beta-cristobalite SiO2 [I-42d] was studied in LDA, where its B_0 equals 28 GPa. In experiments on SiO2 (amorphous, fused silica), the bulk modulus is 37 GPa (approximate value).

Within GGA-PBEsol, Hf2BAs [Cmcm, No. 63] is found to have a B_0 of 144 GPa.

Within EAM (force field), Pt5Cu3 [Cmmm] is found to have a B_0 of 226 GPa.

Within PET-MAD-S 1.6 (machine-learned potential), Mg4Zn3CdSe8 [C2, No. 5] is found to have a B_0 of 52 GPa.

Ta2W3Al2 [R-3m, No. 166] was studied in PET-OMat-S (machine-learned potential), where its B_0 equals 197 GPa.

Within PET-MAD-S 1.6 (machine-learned potential), ilmenite-type MgSnO3 [R-3] is found to have a B_0 of 159 GPa.

Cd2SiTe4 [I-42m, No. 121] was studied in GGA-PBEsol, where its B_0 equals 26 GPa.

IrCu2Al4 [Cmmm, No. 65] was studied in r²SCAN, where its B_0 equals 150 GPa.

TlSiP [R3m, No. 160] was studied in GGA-PBEsol, where its B_0 equals 64 GPa.

ordered Zr0.5Hf0.5Ga2 [P6/mmm, No. 191] was studied in PET-OMat-S (machine-learned potential), where its B_0 equals 105 GPa.

Within PET-MAD-S 1.6 (machine-learned potential), Ba2SrCu3In9 [Fmm2, No. 42] is found to have a B_0 of 51 GPa.

Within PET-MAD-S 1.6 (machine-learned potential), MgAlInS2Te2 [C2, No. 5] is found to have a B_0 of 33 GPa.

Within GGA-PBEsol, Y4Sc3 [I4/mmm, No. 139] is found to have a B_0 of 46 GPa.

Ta2GeSeTe [P3m1, No. 156] was studied in rev-vdW-DF2, where its B_0 equals 51 GPa.

Sr2MoCdO6 [Fm-3m, No. 225] was studied in SevenNet-l3i5 (machine-learned potential), where its B_0 equals 123 GPa.

Sc3WHf3N8 [R-3m, No. 166] was studied in MACE-MPA-0 (machine-learned potential), where its B_0 equals 211 GPa.

Within MACE-MPA-0 (machine-learned potential), Co [Fm-3m, No. 225] is found to have a B_0 of 206 GPa. As measured, Co (Fm-3m) has a bulk modulus of 182 GPa (300 K).

Within PET-OMat-S (machine-learned potential), Mn3Nb2Ru3 [Cmmm] is found to have a B_0 of 206 GPa.

Li2Al2GeO6 [C2/m, No. 12] was studied in SevenNet-l3i5 (machine-learned potential), where its B_0 equals 113 GPa.

Nb8Pt [Fmmm, No. 69] was studied in GGA-PBEsol, where its B_0 equals 201 GPa.

Pd6BiTe2 [I4mm] was studied in PET-MAD-S 1.6 (machine-learned potential), where its B_0 equals 93 GPa.

Cd6SSeTe4 [Cm, No. 8] was studied in r²SCAN, where its B_0 equals 27 GPa.

gamma-GeSe was studied in BEEF-vdW (remark: doubtful: it relaxed to a cell whose proportions differ from the given one's by over 8%), where its B_0 equals 20 GPa. In the lab, GeSe (Pnma) shows a bulk modulus of 37.9 GPa.

TiCo2Al5 [I4/mmm, No. 139] was studied in r²SCAN, where its B_0 equals 141 GPa.

PbBiAsS5 [P-1, No. 2] was studied in HSE, where its B_0 equals 17 GPa.

Within GGA-PBEsol, MoPt2-type VPt2 [Immm] is found to have a B_0 of 279 GPa.

RbGdTe2 [R-3m] was studied in r²SCAN, where its B_0 equals 29 GPa.

Within GGA-PBEsol, TiTaCo5Pt [Pmm2, No. 25] is found to have a B_0 of 262 GPa.

Within SOGGA, tetragonal GeS2 [I-42d, No. 122] is found to have a B_0 of 22 GPa. Experiment gives GeS2 (amorphous) a bulk modulus of 13.5 GPa.

In3Al2P3As2 [R3m, No. 160] was studied in PET-OMAD-S (machine-learned potential), where its B_0 equals 66 GPa.

Within r²SCAN, CdTe [P6_422, No. 181] is found to have a B_0 of 46 GPa. When CdTe (zincblende, F-43m) is measured, the bulk modulus is 42 GPa.

Ba2CoOsO6 [Fm-3m] was studied in SevenNet-0 (machine-learned potential), where its B_0 equals 95 GPa.